{"formula": "monoclinic PtS2Cl2", "sg": "C2/m", "xc": "PET-MAD-S 1.6+D3(BJ) (machine-learned potential)", "modulus of rigidity (Hill average) [GPa]": 21.28, "modulus of elasticity (Hill average) [GPa]": 52.96, "Poisson's ratio (Voigt–Reuss–Hill average)": 0.244}
{"formula": "chalcopyrite ZnGeAs2", "case": "(110)-plane biaxial strain: +3.6%", "xc": "LC-ωPBE", "cell volume per atom [Å3/atom]": 23, "experimental value": "unstrained ZnGeAs2 (I-42d): volume 22.40 Å³/atom (diffraction)"}
{"formula": "tetragonal barium calcium tungsten oxide (Ba2CaWO6)", "sg": "I4/m", "xc": "PBEsol", "cell volume per atom [Å3/atom]": 15, "experimental value": "volume 14.76 Å³/atom (diffraction)"}
{"formula": "rhombohedral SrCdNBr", "sg": "R-3m", "xc": "TASK", "electron effective mass m* [mₑ]": 0.28}